Simulation summary

| compound | space group | system | functional | volume per atom [A^3/atom] | experiment |
|---|---|---|---|---|---|
| AlFe<sub>3</sub>InSi<sub>3</sub> | P-1, triclinic | -2% equibiaxial strain in (001) | DFT-PBEsol | 12 | - |
| C<sub>3</sub>H<sub>3</sub>BrN<sub>2</sub>O<sub>3</sub> | P2<sub>1</sub>/m, monoclinic | - | HSE06+D3 | 12 | - |
| C<sub>2</sub>H<sub>3</sub>AuClN | P2<sub>1</sub>/m, monoclinic | - | rev-vdW-DF2 | 14 | - |
| Al<sub>2</sub>As<sub>2</sub>In<sub>3</sub>P<sub>3</sub> | R3m, rhombohedral | external pressure of 1 GPa | DFT-PBEsol | 24 | - |
| Cr<sub>2</sub>V<sub>2</sub>W | R-3m, rhombohedral | - | MACE-MPA-0 (machine-learned potential) | 13 | - |
| AgCu<sub>4</sub>Pt<sub>3</sub> | P2/m, monoclinic | - | DFT-PBEsol | 14 | - |
| C<sub>12</sub>H<sub>8</sub>O<sub>4</sub>S<sub>4</sub> | C222<sub>1</sub>, orthorhombic | -1.2% equibiaxial strain in (001) | r2SCAN+D3(BJ) | 11 | unstrained C12H8O4S4 (C2221): volume 11.22 Å³/atom (293 K, diffraction) |
| Co<sub>6</sub>NiPt | P-6m2, hexagonal | - | DFT-PBEsol | 11 | - |
| AlPd2Cu | P4/mmm | - | PET-MAD-S 1.6 (machine-learned potential) | 14 | - |
| Pb<sub>3</sub>Se<sub>2</sub>Te<sub>2</sub>Zn | Cmmm, orthorhombic | - | GFN1-xTB (tight binding) | 27 | - |
| Ba<sub>2</sub>CaS<sub>4</sub>Sr | P-1, triclinic | - | DFT-HSE06 | 29 | - |
| ClNSr<sub>2</sub> | Fd-3m, cubic | - | DFT-HSE06 | 23 | ClNSr2 (R-3m): volume 22.81 Å³/atom (diffraction) |
| Ge7Si6C3 | R3m | - | MACE-MPA-0 (machine-learned potential) | 18 | - |
| CoGe<sub>3</sub>Ni<sub>3</sub>Zr<sub>2</sub> | Amm2, orthorhombic | +2% equibiaxial strain in (001) | DFT-HSE06 | 14 | - |
| LaN2 | Fm-3m | - | DFT-HSE06 | 16 | - |
| In3Se4 | R-3m | at 1 GPa | HSE06+D3(BJ) | 24 | - |